BaCaF4 (No. 36) by HSE06 hybrid DFT → computed E_gap 8.47 eV
SrBiO3 (P21/c) by DD-r²SCANH with spin-orbit coupling → computed E_gap 1.31 eV
κ-Mo4O3Zr9 by r2SCAN meta-GGA → computed E_gap 0.00 eV
In2O6Zn3 (No. 1) by HSE06 hybrid DFT → computed E_gap 2.43 eV; vs experiment: In2O6Zn3 (lamellar, wurtzite-type ZnO slabs interspersed with InO3 lamella, R-3m): band gap 2.6 eV
AgRh2S4 (No. 227) by r2SCAN meta-GGA → computed E_gap 0.00 eV
CuGaOS (P21/c) by HSE06 hybrid DFT → computed E_gap 1.34 eV
AsKZn (No. 194) by HSE06 hybrid DFT → computed E_gap 1.24 eV
CaPbZn (No. 194) by r2SCAN meta-GGA → computed E_gap 0.00 eV
tetragonal CaO3Ti perovskite by r2SCAN meta-GGA → computed E_gap 2.74 eV; vs experiment: CaO3Ti (orthorhombic perovskite, Pnma): band gap 3.5 eV
Ba3CrO6 (No. 36) by HSE06 hybrid DFT → computed E_gap 1.86 eV
Hf2La2O7 (No. 36) by G0W0 with spin-orbit coupling → computed E_gap 6.75 eV; vs experiment: Hf2La2O7 (amorphous): optical gap 5.43 eV (film, indirect, annealed at 850 C, transmittance Tauc plot)
AsSbSe3 (No. 62) by G0W0 with spin-orbit coupling → computed E_gap 0.93 eV
FePt3 (No. 187) by r2SCAN meta-GGA → computed E_gap 0.00 eV
CoFe4Ga (No. 123) by r2SCAN meta-GGA → computed E_gap 0.00 eV
Bi2Hg4Rb3 (No. 12) by DFT (PBEsol) → computed E_gap 0.00 eV
BiIn2 (No. 194) by r2SCAN meta-GGA → computed E_gap 0.00 eV
Sn2Te3 (R-3m) by HSE06 hybrid DFT → computed E_gap 0.00 eV
AlN3Sr3 (No. 176) by HSE06 hybrid DFT → computed E_gap 1.37 eV
AsNaS4Sr (No. 40) by r²SCAN+rVV10 → computed E_gap 1.99 eV
perovskite ErLaO3 by HSE06 hybrid DFT (remark: 4f levels left out) → computed E_gap 6.41 eV
As2STe2 (No. 12) by rev-vdW-DF2 → computed E_gap 0.57 eV
BiKO2 (No. 15) by HSE06 hybrid DFT → computed E_gap 2.71 eV
HO2Y (No. 11) by HSE06 hybrid DFT → computed E_gap 5.81 eV
La2O4Sr (No. 227) by HSE06 hybrid DFT → computed E_gap 5.16 eV
(CH7N4)(N2SO2F5) (No. 2) by HSE06 hybrid DFT → computed E_gap 5.12 eV
Bi2O6W (No. 12) by HSE06 hybrid DFT → computed E_gap 3.20 eV
F6NaP (No. 225) by r²SCAN+rVV10 → computed E_gap 8.36 eV
BiFeMnO6Sr (No. 146) by r2SCAN meta-GGA → computed E_gap 1.73 eV
Ba3NiSb2O9 (P-3m1) by r2SCAN meta-GGA → computed E_gap 0.85 eV
Sr8Y4CuW3O24 (P-1) by HSE06 hybrid DFT → computed E_gap 2.69 eV
P2O3F4 (Pcca) by HSE06+D3 → computed E_gap 7.85 eV
GaO6Sm3 (No. 36) by HSE06 hybrid DFT (remark: 4f levels left out) → computed E_gap 5.31 eV